## rhombohedral V₂O₃
PBEsol results
a-axis lattice constant: 4.775 Å
lattice parameter c: 14.233 Å
experiment: a = 4.952, c = 14.005 Å (corundum, 298 K)

## chalcopyrite AgInSe₂
r2SCANh results
a-axis lattice constant: 6.149 Å
lattice parameter c: 11.837 Å
experiment: a = 6.095, c = 11.69 Å (chalcopyrite, 298 K)

## Ca2Mg5Si8O22(OH)2 (space group C2/m)
revPBE results
a-axis lattice constant: 10.131 Å
b lattice parameter: 18.400 Å
lattice parameter c: 5.387 Å
lattice angle β: 103.85 °

## triclinic B2 Fe2 O5 (space group P1̄)
r2SCAN+D4 results
a-axis lattice constant: 3.229 Å
b lattice parameter: 6.121 Å
lattice parameter c: 9.297 Å
unit cell angle ∠(b, c): 104.10 °
lattice angle β: 90.10 °
unit-cell parameter γ: 91.68 °
experiment: a = 3.239, b = 6.168, c = 9.387 Å (single crystal, single-crystal X-ray diffraction, on the paper's own axes)

## Sc5Sn3 (space group P63/mcm)
PBEsol results
a-axis lattice constant: 8.350 Å
lattice parameter c: 6.009 Å
experiment: a = 8.35, c = 6.055 Å (diffraction)

## cubic Hg1 In2 S4 (space group Fd3̄m)
PBE results
a-axis lattice constant: 11.053 Å
experiment: a = 10.83 Å (spinel)

## orthorhombic B4 O7 Pb1 (space group Pmn2₁)
HSE06 results
a-axis lattice constant: 10.864 Å
b lattice parameter: 4.456 Å
lattice parameter c: 4.244 Å
experiment: a = 10.86, b = 4.463, c = 4.251 Å (293 K, diffraction, on the paper's own axes)

## spinel FeCr₂S₄
BLYP results
a-axis lattice constant: 10.105 Å
experiment: a = 9.998 Å (spinel)

## monoclinic Br3 In1 (space group C2/m)
HSE06 results
a-axis lattice constant: 6.854 Å
b lattice parameter: 11.868 Å
lattice parameter c: 7.479 Å
lattice angle β: 105.41 °
experiment: a = 6.646, b = 11.641, c = 6.633 Å (diffraction, on the paper's own axes)

## vacancy-ordered double perovskite Rb₂SnBr₆
revPBE results
a-axis lattice constant: 11.464 Å
experiment: a = 10.678 Å (powder X-ray diffraction)

## rhombohedral Fe3 Y1 (space group R3̄m)
LAK results
a-axis lattice constant: 5.330 Å
lattice parameter c: 25.078 Å
experiment: a = 5.133, c = 24.6 Å (PuNi3 type)

## monoclinic B1 Li1 O3 Sr1 (space group P2₁/c)
HSE06 results
a-axis lattice constant: 6.596 Å
b lattice parameter: 6.638 Å
lattice parameter c: 7.795 Å
lattice angle β: 123.76 °
experiment: a = 6.476, b = 6.684 Å (diffraction, on the paper's own axes)